DFT results

Q: What does WC give for KHI<sub>2</sub> (I4/mcm) (biaxially strained by +3% in the (001) plane, cell otherwise fixed)?
A: The computed E<sub>g</sub> is 3.64 eV.

Task: estimate the GLLB-SC result for GaInPAs (Pmm2).
Answer: computed E<sub>g</sub> 0.83 eV

Task: estimate the HSE result for VLiNaKSe<sub>4</sub> (I-4).
Answer: computed E<sub>g</sub> 1.90 eV

When TiO2 (Pbcn) is measured, the band gap is 3.18 eV (powder, nanostructure, valence-loss EELS and UV-VIS diffuse reflectance).
Task: estimate the GFN1-xTB (tight binding) result for columbite TiO<sub>2</sub>.
Answer: computed E<sub>g</sub> 2.04 eV

Q: What does HSE give for CaAgSb (P63mc)?
A: The computed E<sub>g</sub> is 0.59 eV.

Task: estimate the vdW-DF2 result for K2ScSbTe3S (Pm).
Answer: computed E<sub>g</sub> 1.47 eV

In experiments on SiC (8-layer polytype, P63mc) at ambient pressure, the band gap is 2.8 eV (optical).
Task: estimate the HSE06+D3(BJ) result for SiC (Cmmm) (4 GPa).
Answer: computed E<sub>g</sub> 0.00 eV

Task: estimate the HSE12s result for Cu<sub>2</sub>LiNaS<sub>2</sub> (Imm2).
Answer: computed E<sub>g</sub> 1.87 eV

Task: estimate the r²SCAN+rVV10 result for ZrWS2Te2 (P3m1) (at 6 GPa).
Answer: computed E<sub>g</sub> 0.00 eV

Task: estimate the vdW-DF2 result for CuPdRuNb (Pmmm).
Answer: computed E<sub>g</sub> 0.00 eV

Task: estimate the HSE06+D3 result for Hf2PtS6 (P-3m1).
Answer: computed E<sub>g</sub> 1.55 eV

Q: What does HSE give for FePt2Ni2 (C2/m)?
A: The computed E<sub>g</sub> is 0.00 eV.